{"formula": "MnRh2In", "sg": "P4/mmm", "case": "-1% biaxial strain in the (001) plane", "xc": "optB86b-vdW", "volume [Å³ per atom]": 15.0}
{"formula": "BaSBr", "sg": "C2/m", "xc": "WC", "energy of formation [eV per atom]": -1.78}
{"formula": "CoAgInBi", "sg": "Pmn21", "xc": "r2SCAN", "density of states within about 0.2 eV of the Fermi level [states/eV per atom]": 0.537}
{"formula": "Zr9Pd11", "sg": "I4/m", "case": "external pressure of 4 GPa", "xc": "r2SCAN", "lattice constant a [Å]": 10.30, "lattice constant c [Å]": 6.764, "density [g/cm³]": 9.209, "mean distance to the nearest neighbour [Å]": 2.751, "experimental value": "Zr9Pd11 (I4/m) at ambient pressure: a = 10.31, c = 6.94 Å"}